Simulation summary

Al7Te10 in R32, No. 155 by DFT-PBEsol => hole effective mass (harmonic mean over directions) 2.551 m₀
HfW2TiO8 in Cmmm by DFT-PBEsol => mean density of states in a window of roughly ±0.4 eV centred on E_F 0.409 states/eV per atom
chalcopyrite AgGaSe2 by PET-MAD-S 1.6 (machine-learned potential) => atomic volume 24.9 Å3/atom; vs lab value: volume 24.42 Å³/atom (diffraction)
Li4Mn5Fe3O16 in Cm, No. 8 by DFT (r2SCAN) => theoretical E_CBM − E_VBM over the mesh k-points only (may exceed the true E_g, taken as 0 if below 0.1 eV) 0.29 eV
Na4TiP2O9 in Cmme by PET-OMAD-S (machine-learned potential) (remark: without LO-TO splitting) => highest Γ-point phonon frequency 1147 cm⁻¹
InGa3N3As in P3m1, No. 156, uniaxial strain ε = +2.4% along [0001] by DFT-PBEsol => lattice parameter a 3.417 Å, length of lattice vector c 11.90 Å, ρ_calc 6.086 g/cm³, nearest-neighbor distance averaged over all atoms 2.044 Å, shortest bond length from As to its first coordination sphere 2.354 Å, distance from arsenic to the furthest atom in its first coordination sphere 2.560 Å
wurtzite CdTe in P63mc, No. 186 by DFT-PBEsol => elastic constant C33 71.29 GPa, elastic constant C44 11.82 GPa, Poisson's ratio (Voigt–Reuss–Hill average) 0.351, polycrystalline longitudinal sound velocity 3.216 km s⁻¹, transverse acoustic velocity v_T in polycrystalline form 1.540 km s⁻¹, θ_D from the mean sound velocity 158.8 K; vs lab value: CdTe (F-43m): Poisson's ratio 0.4, longitudinal speed of sound 3.08 km/s, Debye temperature 158 K; CdTe (zincblende, F-43m): transverse speed of sound 1.7 km/s (300 K)
LaHfPt2 in Amm2 by DFT-PBE => mean density of states in a window of roughly ±0.2 eV centred on E_F 0.622 states/eV per atom, mean Fermi velocity ⟨v_F⟩ 4.368 10⁵ m/s
ZnTe in P63mc, No. 186 by DFT-PBEsol => atomic volume 28.0 Å3/atom; vs lab value: ZnTe (F-43m): volume 28.08 Å³/atom (diffraction)
MgCu2O4 in Fd-3m by MACE-MPA-0 (machine-learned potential) => atomic volume 10.7 Å3/atom
Pb2Sn2S3Se in Pm, No. 6, under +3% shear between [010] and [100] by DFT-PBE => theoretical lowest direct band-gap energy E_dir 0.302 eV
Ga7P6As in R3m, No. 160 by DFT (LDA) => transverse acoustic velocity v_T in polycrystalline form 3.517 km s⁻¹, θ_D from the mean sound velocity 427.4 K
ordered Sn0.125Si0.875 in Cm, No. 8, uniaxial strain ε = +3% along [100] by DFT (r2SCAN) => lattice parameter a 15.09 Å, b-axis length 3.912 Å, length of lattice vector c 6.824 Å, ρ_calc 2.966 g/cm³, nearest-neighbor distance averaged over all atoms 2.393 Å, shortest bond length from Sn to its first coordination sphere 2.515 Å
Pb2ZrTiO6 in Imm2, +4.5% shear strain between [010] and [001] by DFT-PBE => theoretical lowest direct band-gap energy E_dir 2.813 eV
BaPbTiSnO6 in P42/mmc, No. 131, uniaxial strain ε = -1.6% along [001] by DFT-PBE => energy relative to the unstrained structure 2.489 meV per atom, uniaxial normal stress (compression negative) -3.581 GPa
ordered RuGe0.25Si0.75 in R3, No. 146, +1% isotropic strain within the (0001) plane by PET-OMat-S (machine-learned potential) => energy relative to the unstrained structure 3.203 meV per atom, average in-plane stress (σ_xx + σ_yy)/2 (tensile > 0) 3.699 GPa
Ta3CN2 in R32, No. 155 by DFT (r2SCAN) => mean density of states in a window of roughly ±0.2 eV centred on E_F 0.435 states/eV per atom
K2TaNbO6 in P-31c, No. 163 by PW91 => hole effective mass (harmonic mean over directions) 1.732 m₀
monoclinic Nb6C5, +3% isotropic strain within the (010) plane by PET-OMat-S (machine-learned potential) => energy relative to the unstrained structure 30.21 meV per atom, average in-plane stress (σ_xx + σ_yy)/2 (tensile > 0) 12.37 GPa
MnFePd3Ni3 in P4mm, No. 99, -1.5% isotropic strain within the (001) plane by DFT-PBEsol => mean density of states in a window of roughly ±0.2 eV centred on E_F 0.683 states/eV per atom, DOS spin polarization near E_F -37.37 %, maximum site-projected spin moment 3.606 μ_B, energy relative to the unstrained structure 4.679 meV per atom, average in-plane stress (σ_xx + σ_yy)/2 (tensile > 0) -3.894 GPa
Fe2PtNi in Pmmm, No. 47 by DFT (r2SCAN) => formation energy from the elements -0.22 eV atom⁻¹
TlBiSe2 in R-3m, No. 166, -1% isotropic strain within the (0001) plane by SevenNet-l3i5 (machine-learned potential) (remark: without LO-TO splitting) => highest Γ-point phonon frequency 141 cm⁻¹
IrAg2CuAl2 in P-4m2, No. 115 by DFT-PBEsol (remark: doubtful) => mean density of states in a window of roughly ±0.2 eV centred on E_F 0.347 states/eV per atom
RbLaGe2O6 in P4/mmm, No. 123 by DFT-PBEsol => ρ_calc 6.815 g/cm³, nearest-neighbor distance averaged over all atoms 2.061 Å, lattice parameter a 3.844 Å, length of lattice vector c 7.677 Å, avg. NN distance at the Ge site (6 neighbors) 1.932 Å
vacancy-ordered double perovskite Cs2SnCl6 in Fm-3m, No. 225, -2% isotropic strain within the (001) plane by DFT-PBE => energy relative to the unstrained structure 1.602 meV per atom, average in-plane stress (σ_xx + σ_yy)/2 (tensile > 0) -0.311 GPa
FeBC in P63mc, No. 186 by DFT-PBE => lattice parameter a 2.722 Å, length of lattice vector c 7.486 Å, ρ_calc 5.438 g/cm³, nearest-neighbor distance averaged over all atoms 1.747 Å, shortest bond length from Fe to its first coordination sphere 2.025 Å, distance from iron to the furthest atom in its first coordination sphere 2.328 Å
SnS in Pnma, No. 62, uniaxial strain ε = -1% along [001] by DFT-PBEsol => distance from tin to the furthest atom in its first coordination sphere 2.684 Å, average transverse strain 0.313 %
α-CsCl in Pm-3m, No. 221 by DFT (r2SCAN) => ρ_calc 3.942 g/cm³, nearest-neighbor distance averaged over all atoms 3.585 Å, lattice parameter a 4.139 Å, avg. NN distance at the Cl site (8 neighbors) 3.585 Å; vs lab value: density 3.97 g/cm³ (cubic), a = 4.11 Å (CsCl type)
wurtzite InAs by DFT-PBEsol => bulk modulus 56 GPa; vs lab value: InAs (4-coordinated, F-43m): bulk modulus 59.2 GPa
ordered AlP0.5As0.5 in Cm, No. 8 by GFN1-xTB (tight binding) => E − E(Cc) 0.53 meV per atom
TiTaO4 in P-421m, -2.25% biaxial strain in the (001) plane by hybrid DFT (HSE06) => maximum site-projected spin moment 0.867 μ_B
TaZrSi2 in R-3m, No. 166, -1% isotropic strain within the (0001) plane by DFT (r2SCAN) => DOS at E_F 0.592 states/eV per atom, mean Fermi velocity ⟨v_F⟩ 5.050 10⁵ m/s, energy relative to the unstrained structure 1.978 meV per atom, average in-plane stress (σ_xx + σ_yy)/2 (tensile > 0) -1.675 GPa